Simulation summary

r²SCAN run on Ti₂CoSb [P2₁/m, no. 11] finished: density of states within about 0.2 eV of the Fermi energy = 0.693 states/eV per atom, shear modulus (VRH average) = 59.90 GPa, E_Hill = 154.9 GPa, ν_VRH = 0.293, isotropic aggregate V_P = 5.502 km s⁻¹, isotropic aggregate V_S = 2.975 km s⁻¹
AM05 run on CrIr₂ [C2/m, no. 12] (remark: doubtful: it includes the strain energy of another functional's geometry) finished: formation energy = -0.19 eV atom⁻¹
PBEsol run on BaSb2O6 [P-31m] finished: calculated electronic band gap = 3.01 eV
r²SCAN run on PtCuF₄ [Immm, no. 71], uniaxially strained by +3% along [100], zero transverse strain finished: mean nearest-neighbor separation = 1.944 Å, minimum distance from Pt to its nearest neighbors = 1.978 Å, largest Pt–ligand distance in the first coordination shell = 1.996 Å
PBEsol run on RhIn [C2/m] finished: atomic volume = 16.6 Å^3/atom; vs observed: RhIn (Pm-3m): volume = 16.32 Å³/atom (diffraction)
r²SCAN run on Pd₅Ni₇ [Cmmm, no. 65] finished: atomic volume = 12.6 Å^3/atom
HSE12 run on Nb₄Al₃ [P6/mmm, no. 191] finished: calculated electronic band gap = 0.00 eV
SevenNet-0 (machine-learned potential) run on YSi₂ [P6/mmm, no. 191] finished: atomic volume = 19.3 Å^3/atom; vs observed: volume = 17.71 Å³/atom (diffraction)